Within r²SCAN+rVV10, rhombic S (without spin polarization) is found to have a volume of 25.0 Å³ per atom. When S (Fddd) is measured, the volume is 25.76 Å³/atom (298 K, diffraction). Within DFT (r2SCAN), monoclinic Ag2GeMgO4 in Pc is found to have a magnetic moment of 0.00 μB per atom. orthorhombic Cu2NbS4Tl in Ama2 was studied in r²SCANh, where its computed band gap equals 2.44 eV. Within DFT (r2SCAN), double perovskite Ba2InO6Sb is found to have a formation energy of -2.41 eV per atom. Within hybrid DFT (HSE06), V2Si2O7 in P-1 is found to have a formation energy of -2.81 eV per atom. Within DFT-PBEsol, the monoclinic Mg2Ni7(100) surface in C2/m is found to have a surface energy of 2.12 J/m². The (31-1) surface of GeI2Cl2 in C2/c was studied in r²SCAN+rVV10 (remark: perhaps lowered by a distortion), where its surface energy equals 0.10 J/m². Within DFT (r2SCAN), orthorhombic Mn2NZn in Cmcm is found to have a formation energy of -0.39 eV per atom. Within DFT (r2SCAN), the (213) surface of Fe2Co in I4/mmm is found to have a work function of 4.14 eV. rhombohedral Pb4Se5Sn in R-3m was studied in hybrid DFT (HSE06), where its computed least direct gap equals 0.47 eV. The (010) surface of TaNiTe2 in Pmna (no spin) was studied in r²SCAN+rVV10, where its work function equals 4.40 eV. Within DFT (r2SCAN), monoclinic Al6CoFe5 in P2/m is found to have a formation energy of -0.24 eV per atom.